formula, symmetry, system, functional, remark, result, observed
rhombohedral PbAl2BaO6, "R32, rhombohedral", -, SevenNet-l3i5+D3(BJ) (machine-learned potential), -, lowest Γ-point phonon frequency excluding acoustic modes (imaginary reported as negative) -145.6 cm^-1, -
2H-WSe2, P63/mmc, "+1% biaxial strain in the (0001) plane, other dimensions held", GLLB-SC, -, effective mass of electrons 0.49 m₀, -
tetragonal Nb2Hf2CN3, "I4/mmm, tetragonal", pressure: 10 GPa, r²SCAN, -, cell length a 4.447 Å; avg. NN distance rNN 2.180 Å; mean Hf-site bond distance (CN = 6) 2.223 Å, -
Ti4Nb2C3N3, Pm, +1.6% biaxial strain in the (001) plane, GGA-PBE, -, density of electronic states g(E) within roughly 0.4 eV on either side of the Fermi level 0.343 states/eV per atom, -
orthorhombic AlB3As4, "Pmm2, orthorhombic", pressure: 1 GPa, PBE+D3(BJ), doubtful, density of electronic states g(E) within roughly 0.2 eV on either side of the Fermi level 0.073 states/eV per atom, -
tetragonal Hf2PbBaO6, "P4/mmm, tetragonal", "biaxial ε∥ = -1.5%, (001) plane", HSE06@PBE, -, computed bandgap energy 4.86 eV, -
cubic NiIrSi, "F-43m, cubic", -, GGA-PBE, -, mean atomic volume 14.3 A^3/atom, -
trigonal MoZrN2, "P-3m1, trigonal", -, PET-OMat-S (machine-learned potential), without LO-TO splitting, ω_max(Γ) 529 cm^-1, -
rhombohedral GeInSbS4, "R3m, rhombohedral", -, HSE, "doubtful: the step to a band edge, which was taken from another method's bands, may not hold here", computed bandgap energy 0.25 eV, -
C15 YIr2, Fd-3m, -, GGA-PBEsol, -, cell length a 7.493 Å; volumetric mass density 14.94 g/cm^3; avg. NN distance rNN 2.802 Å; shortest Y–X distance (X in the first shell) 3.107 Å; maximum distance from Y to its first-shell neighbors 3.245 Å, a = 7.524 Å (diffraction)
tetragonal Al4CuCo, "P4/mmm, tetragonal", -, GGA-PBE, -, density of electronic states g(E) within roughly 0.2 eV on either side of the Fermi level 0.503 states/eV per atom, -
MnFe3, Pm-3m, +0.5% biaxial strain in the (001) plane, GGA-PBEsol, doubtful, volumetric mass density 9.232 g/cm^3; avg. NN distance rNN 2.414 Å; shortest Mn–X distance (X in the first shell) 2.414 Å; maximum distance from Mn to its first-shell neighbors 2.427 Å; strain perpendicular to the (001) plane -0.590 %, -
orthorhombic ZrS2, "Pca21, orthorhombic", -, SCAN, -, computed bandgap energy 1.20 eV, ZrS2 (phase not stated): band gap 1.7 eV (bulk)
trigonal Zn6S5Se, "P3m1, trigonal", -, PBE+D3(BJ), -, directionally averaged hole effective mass (harmonic mean) 0.411 m₀, -
hexagonal ordered In0.5Ga0.5S, "P63mc, hexagonal", -, DFT-LDA, -, E_f -0.73 eV/atom, -
FeSi-type AlPt, -, pressure: 6 GPa, r²SCAN, -, Tm 1979 K, "AlPt (P213) at ambient pressure: melting point 1554 °C, or 1827 K"